* trigonal Cd4Sn2SeTe5 [P3m1, no. 156]: r2SCAN formation energy -0.39 eV/atom
* Ba4ClF7 [Pm]: r2SCAN+D3(BJ) mean electron effective mass 0.52 m_e
* tetragonal Pt4NiAl3 [I4/mmm, no. 139]: PBEsol bulk modulus 221 GPa
* Ti3CoIr2Al6 [Cmmm], at 5 GPa: SCAN density of states within about 0.4 eV of the Fermi level 0.581 states/eV per atom
* orthorhombic TaNb3AsBi3 [Pmm2, no. 25]: OFR2 volume 21.3 Å³/atom
* orthorhombic BiCaO2Cl [Cmcm, no. 63]: PBEsol theoretical band gap 3.39 eV
* monoclinic RuAsTe [P21/c, no. 14], +5.4% shear strain between [100] and [010]: PBEsol energy relative to the unstrained cell 18.53 meV/atom, shear stress 5.619 GPa
* Al4AsS3 [I4/mmm], +2.4% uniaxial strain along [001]: CHGNet 0.3.0 (machine-learned potential) lowest optical phonon at the zone centre (negative if imaginary) -502.5 cm⁻¹
* tetragonal Cr2Ta3 [I4/mmm, no. 139]: PET-OMat-S (machine-learned potential) volume 15.5 Å³/atom
* SrNbP2O8 [C2/m]: HSE06 volume 13.8 Å³/atom
* orthorhombic AgPdSrBa [Amm2, no. 38]: OFR2 formation energy -0.39 eV/atom
* monoclinic Tl2CaBr4 [C2/m, no. 12]: PBEsol (remark: without LO-TO splitting) highest zone-center phonon frequency 200 cm-1
* tetragonal Sn8Cu2CoIn [I4/mmm, no. 139]: PBEsol lowest optical phonon at the zone centre (negative if imaginary) 44.57 cm⁻¹
* rhombohedral YMg2N [R-3m, no. 166]: HSE06 theoretical band gap 0.00 eV
* L12 Cu3Pt, +2% uniaxial strain along [110]: r2SCAN lowest optical phonon at the zone centre (negative if imaginary) 132.7 cm⁻¹
* monoclinic Sn2Ge7Si [Cm, no. 8]: PBEsol volume 24.7 Å³/atom
* orthorhombic ZnHg3Se2Te2 [Amm2, no. 38]: PET-OMAD-S (machine-learned potential) formation energy -0.23 eV/atom
* tetragonal Pt4MoCr [P4/mmm, no. 123]: r2SCAN volume 14.6 Å³/atom
* La2C [P4/mmm]: PBEsol resistivity times mean free path, ρλ (mean over directions) 13.66 10⁻¹⁶ Ω m², resistivity times mean free path, ρλ (in the basal plane) 13.60 10⁻¹⁶ Ω m², resistivity times mean free path, ρλ (along c) 13.80 10⁻¹⁶ Ω m², Poisson's ratio (Hill average) 0.281, longitudinal speed of sound in a polycrystal 4.101 km/s, transverse speed of sound in a polycrystal 2.262 km/s
* orthorhombic cobalt(II) metasilicate [Pmma, no. 51]: TASK largest spin moment on one atom 2.724 μB
* RuCu3Al4 [P4/mmm]: HSE06 theoretical band gap 0.00 eV
* RbKAs2F8 [C2]: PBEsol mean distance from Rb to its 8 nearest neighbours 2.967 Å
* tetragonal ZnTi2Sb3 [P-4m2, no. 115]: PET-OMAD-S (machine-learned potential) volume 19.5 Å³/atom
* LuCdPO [R-3m]: PBEsol hole mass (harmonic mean over directions) 0.401 m_e, shear modulus (Hill average) 49.75 GPa, Young's modulus (Hill average) 127.9 GPa, elastic constant C11 159.1 GPa, elastic constant C12 74.31 GPa
* NaCl-type indium monophosphide: r2SCAN (remark: without LO-TO splitting) highest zone-center phonon frequency 158 cm-1; vs expt.: InP (zinc blende (B3), F-43m): highest zone-centre phonon = 306.9 cm⁻¹ (confocal micro-Raman)
* cubic MgPt3 [Pm-3m, no. 221]: PBEsol phonon-limited resistivity at 300 K 11.8 μΩ cm
* Nb2Ni [Fmmm]: mBEEF volume 15.1 Å³/atom
* rhombohedral RhRbCs2F6 [R-3, no. 148], +2.25% shear strain between [11-20] and [0001]: PBEsol mean electronic relative permittivity 2.559, long-wavelength refractive index (mean over directions) 1.600
* monoclinic MoInO4F [C2/m, no. 12]: r2SCAN+D3(BJ) mean electron effective mass 2.60 m_e
* YZrIr2Al [I-4m2], -1.2% uniaxial strain along [001]: HSE06 theoretical band gap 0.00 eV
* cubic perovskite TlMgF3, at 4 GPa: r2SCAN (remark: without LO-TO splitting) highest zone-center phonon frequency 439 cm-1
* PbGaAlO4 [P4/nbm]: r2SCAN volume 14.7 Å³/atom